DFT results

[MN15] stishovite (SiO2): theoretical max. energy gap near EF = 10.66 eV, theoretical HOMO-LUMO energy gap ΔEHL = 10.66 eV; vs observed: optical gap 8.75 eV (single crystal, 290 K, optical absorption threshold)